Computed values

We ran DFT-r2SCAN on SrRh₂As₂ [I4/mmm, tetragonal] (uniaxially strained by +2.4% along [001]) and found that its a is 4.012 Å, its c-axis lattice parameter is 12.51 Å, its density is 7.312 g/cm³, its average nearest-neighbor distance ⟨dNN⟩ is 2.623 Å, its smallest first-neighbour distance of arsenic is 2.449 Å and its longest As bond length in the first coordination shell is 2.449 Å. When unstrained SrRh2As2 (I4/mmm) is measured, a = 4.112, c = 11.431 Å (single crystal, single-crystal X-ray diffraction).
We ran DFT-r2SCAN on TiRhZn [P4mm, tetragonal] and found that its (ρλ)_c is 267.4 10⁻¹⁶ Ω m².
When NbCo2Cu [Fm-3m] (-1.5% biaxial strain in the (001) plane) is calculated with DFT-PBEsol, the V/N is 12.0 A^3/atom.
When ordered Mg₀.₂₅Cd₀.₂₅Zn₀.₅Se₀.₅S₀.₅ [C2, monoclinic] (biaxially strained by -0.75% in the (001) plane) is calculated with DFT-PBEsol, the minimum optical phonon frequency ω_min at the Γ point (imaginary modes negative) is 62.70 cm^-1.
When Ga₇P₃As₃Sb [R3m, rhombohedral] (+2.4% [0001] uniaxial strain, lateral dimensions fixed) is calculated with DFT-PBEsol (remark: without LO-TO splitting), the top zone-centre optical mode is 349 cm^-1.
When AgAl3As2Se2 [P-4m2] is calculated with DFT-PBEsol (remark: doubtful), the relative permittivity εr (electronic contribution, averaged over directions) is 8.385 and the direction-averaged n(0) is 2.896.
When ordered Hf₀.₂₅Zr₀.₇₅N [Pmmm, orthorhombic] is calculated with PET-OMAD-S (machine-learned potential), the B0 is 247 GPa.
When AgHg2GaS4 [I-42m] (+2% biaxial strain in the (001) plane, other dimensions held) is calculated with DFT-HSE06 (remark: without LO-TO splitting), the top zone-centre optical mode is 320 cm^-1.
We ran DFT-PBEsol on V9Ti2Re [Cmmm] and found that its minimum optical phonon frequency ω_min at the Γ point (imaginary modes negative) is 135.3 cm^-1.
We ran PET-OMat-S (machine-learned potential) on Sc₂HfN₃ [P3̄m1, trigonal] and found that its formation enthalpy is -1.98 eV atom⁻¹.
We ran AM05 on WC-type MoP and found that its DOS within ~0.2 eV of EF is 0.381 states/eV per atom, its average vF is 6.343 10⁵ m/s, its ħω_p (directional average) is 5.628 eV, its ωp (basal plane) is 5.329 eV, its c-axis unscreened plasma energy is 6.183 eV and its direction-averaged ρλ is 10.93 10⁻¹⁶ Ω m².
We ran rVV10 on ordered Nb₀.₅Ta₀.₅S₁.₅Te₀.₅ [P3m1, trigonal] and found that its formation enthalpy is -0.91 eV atom⁻¹.
We ran TM on Pt2CuAl3 [P4/mmm] and found that its V/N is 13.8 A^3/atom.
When VTi₂SiC₄ [P3m1, trigonal] (uniaxially strained by -1.5% along [112̄0]) is calculated with DFT-HSE06, the V/N is 11.7 A^3/atom.
We ran r2SCAN+rVV10 on W₂SO₅ [P4mm, tetragonal] (+1.5% (110) biaxial strain, out-of-plane dimension fixed) (remark: doubtful: it relaxed to a cell whose proportions differ from the given one's by over 8%) and found that its strain energy per atom is 5.360 meV/atom and its average in-plane stress (tensile positive) is 3.169 GPa.
We ran DFT-r2SCAN on YScIn₂N₄ [P4mm, tetragonal] (biaxially strained by -2% in the (001) plane) and found that its strain energy per atom is 10.09 meV/atom and its average in-plane stress (tensile positive) is -6.410 GPa.
When Ba3PbTa2O9 [P-3m1] is calculated with OFR2, the formation enthalpy is -2.83 eV atom⁻¹.
We ran DFT-r2SCAN on Ba₄SrAu₂S₇O [Cm, monoclinic] and found that its V/N is 26.5 A^3/atom.
We ran DFT-r2SCAN on MgBeZn₂O₄ [P3m1, trigonal] and found that its formation enthalpy is -2.15 eV atom⁻¹.
When LiMgP [R-3m] is calculated with DFT-PBEsol, the V/N is 17.9 A^3/atom.
We ran BEEF-vdW on RuPtRhAl₃ [Amm2, orthorhombic] and found that its V/N is 14.6 A^3/atom.
We ran DFT-PBEsol on Nb₂VAlN₂ [Imm2, orthorhombic] and found that its V/N is 12.3 A^3/atom.
When Bi₂O₂S [Pnnm, orthorhombic] (under 4 GPa) is calculated with AM05, the V/N is 16.7 A^3/atom.
When NaLaSe₂ [P3̄m1, trigonal] is calculated with DFT-PBEsol, the Debye temperature (elastic) is 207.3 K.
We ran DFT (LDA) on BiSb₃Se₄Te₂ [Cm, monoclinic] and found that its calculated minimum direct band gap is 0.440 eV.
When ordered Ge₁.₅Si₁.₅C [Pmm2, orthorhombic] is calculated with GFN1-xTB (tight binding), the V/N is 17.1 A^3/atom.
We ran DFT-HSE06 on ZrGe₂S₅Te [Cm, monoclinic] and found that its directional harmonic mean hole mass ⟨1/mh*⟩⁻¹ is 0.835 m0.
When BaMgO₂ [P4/nmm, tetragonal] is calculated with DFT (LDA), the calculated energy gap is 2.64 eV.
We ran HISS on BaLa₃Zn₂ [P4mm, tetragonal] (remark: doubtful) and found that its DOS within ~0.2 eV of EF is 0.616 states/eV per atom.
When EuCa3Zn2 [P4mm] is calculated with DFT-r2SCAN, the DOS within ~0.2 eV of EF is 0.812 states/eV per atom, the near-EF spin polarization is 24.52 %, the Hill-averaged shear modulus GH is 17.67 GPa, the modulus of elasticity (Hill average) is 42.95 GPa, the elastic modulus C11 is 50.03 GPa and the elastic modulus C12 is 12.02 GPa.
We ran PBEsol+SOC on ordered MoGe₀.₂₅Sn₀.₇₅ [P4̄3m, cubic] and found that its DOS within ~0.2 eV of EF is 0.745 states/eV per atom, its highest spin moment of any atom is 1.824 Bohr magnetons and its largest magnitude of the atomic orbital moment μL is 0.030 Bohr magnetons.
We ran DFT-r2SCAN on ordered Al₀.₇₅Ga₁.₂₅SiO₅ [P1, triclinic] and found that its mean Ga–neighbor distance (5 nearest neighbors) is 1.929 Å.